LaYS3 (P21/m): calculated and measured properties

Band gap: measured: 2.0 eV (at an unstated temperature) | calculated: DFT-HSE06 1.54 eV; DFT-r2SCAN 1.11 eV